Calculated properties

| Compound | Space group | System | Functional | Remark | Result | experiment |
|---|---|---|---|---|---|---|
| OSSn | P2$_1$3 | (001) facet, 11.5 Å film | DFT (PBEsol) | - | mean nearest-neighbour (NN) spacing 2.167 Å; geometric slab thickness excluding atomic radii 10.95 Å; minimum distance between any two atoms 1.969 Å | - |
| CSi$_{22}$Sn | P1 | - | mBJ | - | m$_e$* 0.31 mₑ | - |
| Cu3AgI4 | P-43m | - | GFN1-xTB (tight binding) | - | ΔH$_{mix}$ relative to CuI (F$\bar{4}$3m) and AgI (F$\bar{4}$3m) -3.990 meV per atom | - |
| moissanite-6H (silicon carbide) | - | Ga$_{Si}$ (site 1 of 3), 1 in 24 | DFT (PBEsol) | doubtful | substitutional energy 2.54 eV | - |
| ordered Ge$_{0.25}$Si$_{0.75}$ | P3m1 | (11$\bar{2}$0) facet, 7.7 Å film, hydrogen-capped | DFT-LDA | - | electron affinity 3.40 eV | - |
| W2MoGe2Si4 | Imm2 | (010) surface, 19.6 Å film | WC | - | E$_{vac}$ − E$_F$ 4.90 eV | - |
| In2AlP2Sb | P3m1 | Sn substituting for In (site 3 of 4), 1 in 12 | HSEsol | doubtful | total magnetization of the cell 0.000 μB; largest local spin magnetic moment μ$_{spin}$ 0.000 μB | - |
| ordered Hf$_{0.5}$Ti$_{0.5}$VO$_4$ | C222 | - | rSCAN | - | mean density of states in a window of roughly ±0.4 eV centred on E$_F$ 0.409 states/eV per atom; spin polarisation of the electronic states near the Fermi level 99.44 %; largest local spin magnetic moment μ$_{spin}$ 1.048 μB | - |
| LiOH | P4/nmm | - | r2SCAN+D3(BJ) | - | volume 8.3 Å3/atom | volume = 9.08 Å³/atom (diffraction) |
| HfN$_2$OTi | Cc | - | DFT (PBEsol) | doubtful | hole effective mass (harmonic mean over directions) 1.607 mₑ | - |
| CsCl-type RbI | Pm-3m | (110) surface, 15.4 Å film | PBEsol+D3 | - | specific surface energy 0.28 J/m^2 | - |
| Fe$_2$LaSi$_2$ | I4/mmm | (100) facet, 4.1 Å film | DFT (PBE) | doubtful | mean density of states in a window of roughly ±0.2 eV centred on E$_F$ 1.434 states/eV per atom | - |
| CoTc$_3$ | Pm$\bar{3}$m | - | DFT (PBE) | - | enthalpy of mixing ΔH$_{mix}$ with respect to pure Fm$\bar{3}$m technetium and Fm$\bar{3}$m cobalt -34.25 meV per atom; Hill-averaged Poisson ratio 0.292; speed of sound (longitudinal, polycrystalline) 6.624 km/s; polycrystalline shear wave velocity 3.589 km/s; Debye temperature Θ$_D$ from the average sound velocity 502.2 K | - |
| SiO$_2$ (silica) | Cc | (010) facet, 8.8 Å film | HSE06@PBE | - | computed bandgap 3.57 eV | bulk SiO2 (phase not stated): band gap = 9.0 eV (indirect) |
| ordered Ba$_{0.5}$Sr$_{0.5}$Bi$_3$ | P4/mmm | - | DFT (PBE) | - | volume 33.8 Å3/atom | - |
| BrCl$_5$Cs$_6$ | Cmmm | Se$_{Cl}$ (site 2 of 3), 10% Se | PBEsol+D3(BJ) | - | total magnetization of the cell 1 μB; largest local spin magnetic moment μ$_{spin}$ 0.762 μB | - |
| CN$_2$Ti$_3$ | Immm | (001) facet, 13.6 Å film | DFT (PBE) | - | E$_{vac}$ − E$_F$ 2.95 eV | - |
| TiSiO$_4$ (titanium orthosilicate) | Cmmm | - | SevenNet-l3i5 (machine-learned potential) | - | volume 9.3 Å3/atom | - |
| O$_6$RuSr$_2$Ti | P4/mmm | V$_{O}^{0}$ (next to 2 Ru), 30-atom cell | DFT (PBE) | - | mean radial displacement of the defect's first coordination shell (positive outward) -0.112 Å; largest atomic shift in the host crystal 0.229 Å | - |
| tapiolite iron(II) tantalate | - | (100) facet, 4.8 Å film | r2SCAN meta-GGA | doubtful: it includes the strain energy of another functional's geometry | specific surface energy 1.19 J/m^2 | - |
| ordered In$_{0.5}$Ga$_{0.5}$P$_{0.5}$As$_{0.5}$ | P3m1 | (11$\bar{2}$0) facet, 6.1 Å film | DFT (PBE) | - | electron affinity 4.47 eV | - |
| cubic Sn$_3$Y | - | (111) facet, 10.7 Å film | DFT (PBEsol) | - | E$_{vac}$ − E$_F$ 3.94 eV | - |
| CsCl-type AuMg | - | (110) facet, 18.4 Å film | DFT (PBEsol) | - | mean density of states in a window of roughly ±0.2 eV centred on E$_F$ 0.317 states/eV per atom | - |
| ordered ZnS$_{0.5}$Se$_{0.5}$ | P3m1 | I$_{Se}$ (site 2 of 2), 1 in 8 | DFT-LDA | doubtful: it includes the strain energy of another functional's geometry | substitutional energy 1.86 eV | - |
| MgGeBr6 | - | Fe substituting for Ge in a sheet, 1 in 4 | DFT (PBE) | - | electron affinity 6.17 eV | - |
| Co$_8$Nb$_3$ | C2/m | (100) facet, 12.0 Å film | DFT (PBE) | - | E$_{vac}$ − E$_F$ 4.27 eV | - |
| anhydrite (calcium sulfate) | Cmcm | (100) facet, 10.5 Å film | r2SCAN meta-GGA | - | ionization potential 7.76 eV | - |
| SSb$_2$SeTe | P2$_1$/m | - | DFT (PBE) | - | volume 30.6 Å3/atom | - |
| Al$_5$As$_6$In | P$\bar{3}$m1 | Pb$_{Al}$ (site 2 of 3), 5% Pb | DFT (PBE) | - | mean density of states in a window of roughly ±0.4 eV centred on E$_F$ 0.317 states/eV per atom | - |
| InAlO3 | Cm | - | DFT (PBEsol) | - | enthalpy of formation -2.25 eV/atom | - |
| ordered Si$_{0.125}$Ge$_{0.875}$ | P$\bar{4}$3m | - | PET-OMat-S (machine-learned potential) | - | polycrystalline shear wave velocity 3.072 km/s; Debye temperature Θ$_D$ from the average sound velocity 352.7 K | - |
| ordered Ge$_{0.5}$Si$_{0.5}$O$_2$ | Cmmm | (100) facet, 15.2 Å film | MACE-MPA-0 (machine-learned potential) | - | specific surface energy 1.13 J/m^2 | - |